r2SCAN predicts that Al4NP2As [Cm] (with the lattice vectors of Ga4NP2As) has a calculated smallest direct gap of 0.777 eV.
HSE06 predicts that 1T-germanium diiodide has a calculated smallest direct gap of 2.620 eV. Experiment gives GeI2 (P-3m1) a band gap of 2.59 eV (optical measurement).
HISS predicts that AgCuAl2S2Te2 [C2] has a calculated smallest direct gap of 2.381 eV and a hole mass (harmonic mean over directions) of 0.465 m_e.
HSE06 gives ScSb3Se3Te3 [Pm] a calculated smallest direct gap of 1.030 eV.